formula & symmetry & system & functional & remark & result & measured \\
\hline
beta-Zr₂N₂S & - & Zrᵢ⁰, supercell size: 40 atoms & DFT-PBEsol & doubtful & total magnetization of the cell 0.222 μ_B; largest single-site spin moment (m_max) 0.038 μ_B & - \\
Sc2Ge2S5 & P-3m1 & Ti substituting for Sc, 1 in 8 & optB88-vdW & doubtful: it includes the strain energy of another functional's geometry & substitutional energy 1.97 eV & - \\
PbZrGeSiO₈ & I4̄ & - & MACE-MPA-0+D3(BJ) (machine-learned potential) & - & elastic stiffness coefficient c44 56.17 GPa; maximum zone-centre phonon frequency ω_max of the modelled cell 797.6 cm^-1; mixing enthalpy with respect to I4̄ Zr₂GeSiO₈ and I4̄ Pb₂GeSiO₈ 8.012 meV/atom; VRH Poisson's ratio 0.334; longitudinal wave velocity of the polycrystalline aggregate 6.378 km s⁻¹; transverse sound velocity vt of the polycrystalline aggregate 3.188 km s⁻¹ & - \\
ordered Cd₀.₆Hg₀.₄S₀.₆Se₀.₄(112̄0) surface & R3m & film thickness 8.6 Å & DFT-PBE & - & specific surface energy 0.22 J m-2 & - \\
BiSbTe₃ & P2/m & 2D sheet, 1-layer & PET-OMat-S+D3(BJ) (machine-learned potential) & - & cleavage energy Ecl 0.39 J m-2 & - \\
ZrWGe2Si2 & Amm2 & - & r²SCAN+D3(BJ) & - & near-Fermi-level density of states (DOS, window half-width ≈ 0.2 eV) 0.335 states/eV per atom & - \\
RuCo4 & C2/m & (001) surface, 10.5 Å film & DFT-PBEsol & - & workfunction 4.39 eV & - \\
VZrSe₂Te₂ & Pm & 2D sheet, 1-layer & PBE+D3(BJ) & - & cleavage energy Ecl 0.56 J m-2 & - \\
Mo₃Fe & Fm3̄m & - & DFT-PBEsol & - & net magnetic moment μ 0.49 μ_B/atom & - \\
GeSnO4 & Cmmm & (100) surface, 6.5 Å film & DFT-PBE & - & specific surface energy 0.79 J m-2 & - \\
In2Al2N3P & Cm & (010) surface, 8.8 Å film & RPBE+D3 & - & computed direct band gap 0.961 eV & - \\
Ti₆SeS₅ & P6̄m2 & Te(S) (site 2 of 3), Te doping level: 20% & DFT (LDA) & doubtful: the average over energy may be far from the value at the Fermi level itself, and can even change the other way & near-Fermi-level density of states (DOS, window half-width ≈ 0.4 eV) 0.640 states/eV per atom & - \\
BiSbSe₂Te & R3m & 2D sheet, 2L & SCAN & - & computed direct band gap 0.666 eV & bulk BiSbSe2Te (alloy, R-3m): band gap = 0.26 eV (5 K, onset of infrared transmittance) \\
MoSTe & Cm & 2D sheet, 3L & rVV10 & doubtful & electron affinity (EA) 5.03 eV & - \\
rock-salt HfN & Fm-3m & (001) surface, 18.0 Å film & DFT-PBEsol & - & near-Fermi-level density of states (DOS, window half-width ≈ 0.2 eV) 0.292 states/eV per atom & - \\
Li & - & (110)-oriented slab, ~11 Å thick, outermost Li replaced by Mg & DFT-PBEsol & - & computed bandgap energy 0.00 eV & - \\
ordered Al₀.₇₅Ga₀.₂₅As₀.₅Sb₀.₅ & Pmm2 & - & DFT-PBEsol & doubtful & conduction-band effective mass 0.08 mₑ & - \\
SnGe₂SeTe₂ & P3m1 & - & PET-OMat-S (machine-learned potential) & - & volume per atom 28.5 Å³/atom & - \\
In4GaAs2Sb3 & R3m & (11-20) surface, 6.8 Å film & DFT-PBE & - & ionisation energy 4.75 eV & - \\
FeCu₂GeS₄ & I4̄2m & V(Cu)⁰, 32-atom supercell, referenced to the pure elements & DFT (r2SCAN) & not the ground state; doubtful: it includes the strain energy of another functional's geometry & defect formation enthalpy ΔHf 0.77 eV & - \\
NbTaTiC₃ & I4mm & V(Ti)⁰, supercell size: 30 atoms & DFT-PBE & - & near-Fermi-level density of states (DOS, window half-width ≈ 0.4 eV) 0.281 states/eV per atom & - \\
Co2Pd & I4/mmm & (110) surface, 5.5 Å film & PET-OMat-S (machine-learned potential) & - & specific surface energy 1.95 J m-2 & - \\
BiNa & P4/mmm & - & DFT-PBEsol & - & E_f -0.32 eV atom⁻¹ & formation enthalpy = -0.338 eV/atom (298 K) \\
HfGeSi & F222 & - & DFT-PBEsol & doubtful & cell length b 8.671 angstrom; unit-cell parameter c 8.966 angstrom & - \\